cubic ZrCo4Cu in F-43m, no. 216, spins tetrahedral by BLYP → magnetic moment 0.00 μB/atom
monoclinic Nb3CoBi in P21/m, no. 11 by DFT-PBEsol → lowest Γ-point phonon frequency excluding acoustic modes (imaginary reported as negative) 68.20 cm⁻¹
trigonal Se in P3121, +3% shear strain between [11-20] and [0001] by mBJ (remark: doubtful: the result may owe much to the strain of another method's geometry) → threshold energy for strong absorption (10 per micrometer) 2.621 eV
tetragonal Fe4CoGa5 in P4/mmm, no. 123 by SevenNet-l3i5 (machine-learned potential) → Hill shear modulus 45.31 GPa, VRH Young's modulus 122.2 GPa, elastic modulus C11 156.1 GPa, elastic modulus C12 121.9 GPa, elastic modulus C13 123.5 GPa, elastic modulus C33 160.3 GPa
monoclinic SnPt3S8 in C2/m, no. 12 by r²SCAN+rVV10 → electron band mass 0.43 m_0
monoclinic C5FeO5 in C2/c, no. 15 by HSE06+D3 (remark: doubtful) → hole effective mass (harmonic mean over directions) 6.812 m_0
orthorhombic CuO (cupric oxide) in Cmce, no. 64, +1% uniaxial strain along [100] by DFT-r2SCAN → a 3.931 Å, b-axis lattice constant 5.361 Å, lattice constant c 7.794 Å, crystal density 6.434 g/cm3, mean NN distance 1.952 Å, shortest O–X distance (X in the first shell) 1.952 Å; vs expt.: unstrained CuO (tenorite, C2/c): density 6450 kg/m³, or 6.45 g/cm³
SrCaAu2In8 in Pmm2 by DFT-r2SCAN → heat of formation -0.38 eV atom⁻¹
tetragonal Zr3Mn2Pd in P4/mmm, no. 123 by MACE-MPA-0 (machine-learned potential) → Hill shear modulus 42.78 GPa, VRH Young's modulus 114.5 GPa, elastic modulus C11 197.7 GPa, elastic modulus C12 58.88 GPa, elastic modulus C13 99.37 GPa, elastic modulus C33 153.5 GPa
BaEuCu2Se2F2 in P4mm, -2% biaxial strain in the (001) plane by DFT-PBEsol → a 3.983 Å, lattice constant c 9.053 Å, crystal density 7.082 g/cm3, mean NN distance 2.486 Å, shortest F–X distance (X in the first shell) 2.454 Å, longest center-to-vertex distance in the F coordination polyhedron 2.816 Å
rhombohedral BaCaBiBr in R-3m, no. 166 by DFT-PBEsol → electron band mass 0.64 m_0
C24H20Si in P-421c, +1% biaxial strain in the (110) plane by HSE06+D3 → lattice strain perpendicular to the (110) planes -1.835 %
tetragonal Ta2VMo5 in I4/mmm, no. 139 by DFT-PBEsol → bulk modulus 254 GPa
La2Rh3Zn in R-3m by DFT-HSE06 → bulk modulus 111 GPa
wurtz-stannite AgCd2GaS4, -1.5% biaxial strain in the (001) plane by TASK → calculated smallest direct gap 2.487 eV; vs expt.: unstrained AgCd2GaS4 (orthorhombic, Pmn21): optical gap 2.15 eV (300 K)
VSn2PtS8 in P2/m, -2.4% uniaxial strain along [100] by DFT-HSE06 (remark: doubtful: the cells may be in different spin or electronic states, so their differences needn't come from the stated change) → largest local magnetic moment (spin contribution) 1.113 Bohr magnetons
tetragonal Ba2RuNbO6 in P4/mmm, no. 123, P4/mmm order with 33% unlike pairs by DFT-PBEsol → density of states N(E) averaged over approximately EF ± 0.4 eV 0.328 states/eV per atom, spin polarization near the Fermi level -13.22 %, largest local magnetic moment (spin contribution) 0.542 Bohr magnetons, configurational energy (Fm-3m ordering taken as zero) 40.17 meV atom⁻¹
triclinic C6H12N2S4 in P-1, no. 2 by r²SCAN+D3(BJ) → volume per atom 10.5 Å3/atom
BaIrRhO6 in P312, at 2 GPa by PBEsol+DMFT → largest long-lived d-shell local moment in the paramagnetic state 0.039 Bohr magnetons, maximum short-time (τ = 0) d-shell moment 1.281 Bohr magnetons, quasiparticle mass enhancement 1.012
rhombohedral Hf2GaC in R3m, no. 160, at 4 GPa by PET-OMat-S (machine-learned potential) → volume per atom 16.0 Å3/atom
Sc2TeSe in Cm by SevenNet-l3i5 (machine-learned potential) → Hill shear modulus 31.49 GPa, VRH Young's modulus 82.55 GPa, max. Γ phonon freq. (computed cell) 221.1 cm⁻¹, E − E(R3m order, 40% unlike pairs) 45.88 meV atom⁻¹, Poisson's ratio νH in the Hill approximation 0.311, aggregate compressional wave velocity VP 4.658 km/s
orthorhombic Sr3CoN3 in Cmcm, no. 63 by DFT-r2SCAN (remark: doubtful) → electron band mass 2.75 m_0
Co2Se3 in P21/m, -0.5% uniaxial strain along [001] by PBEsol+DMFT → largest long-lived d-shell local moment in the paramagnetic state 0.159 Bohr magnetons, maximum short-time (τ = 0) d-shell moment 1.368 Bohr magnetons, quasiparticle mass enhancement 1.282
triclinic C7H10O5 in P1, no. 1 by r²SCAN+D3(BJ) (remark: doubtful) → volume per atom 8.4 Å3/atom; vs expt.: volume 8.71 Å³/atom (100 K, diffraction)
orthorhombic IrB2 (iridium diboride) in Pmmn, no. 59, at 5 GPa by DFT-PBEsol → density of states N(E) averaged over approximately EF ± 0.2 eV 0.269 states/eV per atom
trigonal RbLiWO4 in P31c, no. 159 by WC (remark: doubtful: it includes the strain energy of another functional's geometry) → heat of formation -2.26 eV atom⁻¹
tetragonal CaZrN2 in I41/amd, no. 141 by HSEsol → calculated bandgap 0.83 eV
COS in R3m, at 1.5 GPa by r²SCAN+D3(BJ) → calculated smallest direct gap 4.954 eV
trigonal IrNi3Ru6Al2 in P3m1, no. 156 by DFT-PBEsol → crystal density 11.03 g/cm3, mean NN distance 2.455 Å, a 4.174 Å, lattice constant c 10.27 Å, mean radius of the first coordination shell around the ruthenium site 2.723 Å
orthorhombic Ag5Al4 in Immm, no. 71 by EAM (force field) → elastic modulus C44 39.53 GPa, Poisson's ratio νH in the Hill approximation 0.373, aggregate compressional wave velocity VP 4.530 km/s, transverse wave speed cT in a polycrystalline solid 2.037 km/s, Debye temperature derived from elastic moduli 267.4 K
orthorhombic Ba2IrCuIn4 in Amm2, no. 38 by PET-MAD-S 1.6 (machine-learned potential) → bulk modulus 45 GPa
Ag3ClI2 in Imm2 by DFT-r2SCAN → hole effective mass (harmonic mean over directions) 0.599 m_0